First-principles data

Compound & Symmetry & Functional & Volume [Å³/atom] & measured \\
\hline
beta-HgS & F$\bar{4}$3m & PET-MAD-S 1.6 (machine-learned potential) & 26.1 & volume 25.05 Å³/atom (diffraction) \\
TiSnSi$_2$O$_8$ & P3 & PBE & 19.5 & - \\
Co2NiPtSi8 & P2/m & PBE & 13.8 & - \\
TiNbSi$_4$ & Amm2 & PBEsol & 14.3 & - \\